Benchmark for C5H2BrI2N (P21/c)

Volume
- lab: 18.93 Å³/atom (299 K, diffraction)
- calculated, rVV10: 18.01 Å³/atom
- calculated, HSE06+D3(BJ): 17.97 Å³/atom
- calculated, LDA: 16.87 Å³/atom
- calculated, vdW-DF3-opt1: 17.38 Å³/atom
- calculated, r2SCAN+D3(BJ): 18.36 Å³/atom
- calculated, SevenNet-l3i5+D3(BJ) (machine-learned potential): 18.46 Å³/atom